Calculated properties

When a free-standing 2D crystal of MoSSe is calculated with PET-OMat-S (machine-learned potential) (remark: without LO-TO splitting), the ω_max(Γ) is 432 cm-1.
When ScGaO3 [R3c] is calculated with DFT (PBEsol) (remark: without LO-TO splitting), the ω_max(Γ) is 644 cm-1.
We ran PET-OMat-S (machine-learned potential) on Na2PdI6 [Fm-3m] (remark: without LO-TO splitting) and found that its ω_max(Γ) is 201 cm-1.
When Mg2ZnO3 [P-3m1] (+0.8% uniaxial strain along [0001]) is calculated with DFT (PBEsol) (remark: without LO-TO splitting), the ω_max(Γ) is 608 cm-1.
When KCdI3 [Pm-3m] (at 8 GPa) is calculated with CHGNet 0.3.0 (machine-learned potential) (remark: without LO-TO splitting), the ω_max(Γ) is 191 cm-1.
When Al2NP [P-3m1] is calculated with PET-OMat-S (machine-learned potential) (remark: without LO-TO splitting), the ω_max(Γ) is 451 cm-1.
When wurtzite GaP [P63mc] (+1% biaxial strain in the (10-10) plane) is calculated with CHGNet 0.3.0 (machine-learned potential) (remark: without LO-TO splitting), the ω_max(Γ) is 231 cm-1. Experiment gives unstrained GaP (F-43m) a highest zone-centre phonon of 364.2 cm⁻¹ (far-infrared ellipsometry).
When AlBP2 [P-4m2] is calculated with r2SCAN meta-GGA (remark: without LO-TO splitting), the ω_max(Γ) is 673 cm-1.
We ran DFT (PBE) on SiGe [Pmma] (remark: without LO-TO splitting) and found that its ω_max(Γ) is 470 cm-1. Measurements on Si0.5Ge0.5 (diamond-type random alloy, Fd-3m) find a highest zone-centre phonon of 490 cm⁻¹ (film, 300 K, Raman scattering).
We ran EAM (force field) on PtAl7 [Cmmm] (remark: without LO-TO splitting) and found that its ω_max(Γ) is 307 cm-1.
We ran DFT (PBEsol) on rhombohedral BiAlO3 [R3c] (at 2.5 GPa) (remark: without LO-TO splitting) and found that its ω_max(Γ) is 733 cm-1.
We ran MACE-MPA-0 (machine-learned potential) on SrCaPt3O8 [R3m] (remark: without LO-TO splitting) and found that its ω_max(Γ) is 560 cm-1.
We ran DFT (PBEsol) on YScAl2N4 [Pmm2] (remark: without LO-TO splitting) and found that its ω_max(Γ) is 696 cm-1.
We ran PET-OMat-S (machine-learned potential) on hcp Cd [P6_3/mmc] (at 6 GPa) (remark: without LO-TO splitting) and found that its ω_max(Γ) is 164 cm-1.
We ran PET-OMat-S (machine-learned potential) on CuMnSeTe [R3m] (remark: not the ground state; without LO-TO splitting) and found that its ω_max(Γ) is 204 cm-1.
When NiCuAl2 [P4/mmm] is calculated with DFT (PBE) (remark: without LO-TO splitting), the ω_max(Γ) is 351 cm-1.
We ran PBE+D3(BJ) on α-SnO [P4/nmm] (+1.5% biaxial strain in the (001) plane) (remark: without LO-TO splitting) and found that its ω_max(Γ) is 424 cm-1.
We ran DFT (PBE) on Al2O3 [R3m] (-3% biaxial strain in the (0001) plane) (remark: without LO-TO splitting) and found that its ω_max(Γ) is 947 cm-1. In experiments on unstrained Al2O3 (corundum, R-3c), the highest zone-centre phonon is 751 cm⁻¹ (ceramic, Raman backscattering).
We ran DFT (PBEsol) on monoclinic NiWO4 (+2% uniaxial strain along [100]) (remark: not the ground state; without LO-TO splitting) and found that its ω_max(Γ) is 822 cm-1. Experiment gives unstrained NiWO4 (wolframite, monoclinic P2/c) a highest zone-centre phonon of 890 cm⁻¹ (powder, Raman spectroscopy).
We ran PET-OMAD-S+D3(BJ) (machine-learned potential) on InAlPAs [R3m] (+2% biaxial strain in the (0001) plane, other dimensions held) (remark: without LO-TO splitting) and found that its ω_max(Γ) is 366 cm-1.
When Ge2Si [P-3m1] is calculated with DFT (PBE) (remark: without LO-TO splitting), the ω_max(Γ) is 387 cm-1.
We ran DFT (PBEsol) on NaSn3 [Pm-3m] (-2.4% uniaxial strain along [001]) (remark: without LO-TO splitting) and found that its ω_max(Γ) is 174 cm-1.
We ran GFN1-xTB (tight binding) on InGa4AlAs6 [P3m1] (remark: without LO-TO splitting) and found that its ω_max(Γ) is 327 cm-1.
We ran DFT (PBEsol) on Al2PAs [P-4m2] (+2% uniaxial strain along [110]) (remark: without LO-TO splitting) and found that its ω_max(Γ) is 432 cm-1.
When TiNbAlC [P-6m2] (+3% uniaxial strain along [0001], other dimensions held) is calculated with DFT (PBEsol) (remark: without LO-TO splitting), the ω_max(Γ) is 649 cm-1.
When Mo3CrN4 [P-3m1] is calculated with MACE-MPA-0 (machine-learned potential) (remark: without LO-TO splitting), the ω_max(Γ) is 625 cm-1.
We ran DFT (PBEsol) on rutile TiO2 [P42/mnm] (remark: without LO-TO splitting) and found that its ω_max(Γ) is 794 cm-1. In experiments on it, the highest zone-centre phonon is 826 cm⁻¹ (rutile, B2g, highest Raman-active mode).
When Zr3Si3N8 [Imm2] is calculated with PET-OMat-S+D3(BJ) (machine-learned potential) (remark: without LO-TO splitting), the ω_max(Γ) is 876 cm-1.
When SrHCl [P6_3/mmc] is calculated with r2SCAN meta-GGA (remark: without LO-TO splitting), the ω_max(Γ) is 1026 cm-1.
When InAg3O2 [Cmce] is calculated with DFT (PBEsol) (remark: without LO-TO splitting), the ω_max(Γ) is 508 cm-1.
We ran BLYP on Zr2GeSiS2 [P-4m2] (remark: without LO-TO splitting) and found that its ω_max(Γ) is 282 cm-1.
We ran DFT (PBEsol) on MgPbSSe [P3m1] (remark: without LO-TO splitting) and found that its ω_max(Γ) is 321 cm-1.